Q: What does LAK give for ScAlN2 (P3m1)?
A: The cell volume per atom is 13 Å³/atom.

Q: What does LDA (VWN) give for F6 K2 Na1 Rh1 (Fm3̄m, no. 225)?
A: The effective mass of electrons is 1.78 m₀.

Task: estimate the DFT (PBEsol) result for antifluorite Rb₂Te (Fm3̄m, no. 225).
Answer: cell volume per atom 50 Å³/atom

Task: estimate the DFT (PBEsol) result for alpha-GeTe (R3m, no. 160) (+1.5% equibiaxial strain in (0001)).
Answer: calculated minimum direct energy gap 0.446 eV

Q: What does DFT (PBE) give for C2 Pt1 Rb2 (P3̄m1, no. 164)?
A: The cell volume per atom is 27 Å³/atom.
Measurements on it find a volume of 26.08 Å³/atom (diffraction).

Task: estimate the revTPSS result for P1 S1 Y2 (P4/mmm, no. 123).
Answer: cell volume per atom 22 Å³/atom

Task: estimate the DFT (PBEsol) result for lonsdaleite Ge (remark: without LO-TO splitting).
Answer: highest optical phonon frequency at Γ 284 cm-1
As measured, it has a highest zone-centre phonon of 299 cm⁻¹ (4-layer polytype, powder, Raman).

Q: What does r2SCAN meta-GGA give for C1 Ta1 Ti1 W1 (P6̄m2, no. 187)?
A: The mass per unit volume is 12.50 g/cm³, the avg. NN distance rNN is 2.320 Å, the lattice parameter along the a axis is 2.971 Å, the lattice parameter c is 14.76 Å and the mean distance d_avg of the 12 nearest atoms from the Ta site is 2.989 Å.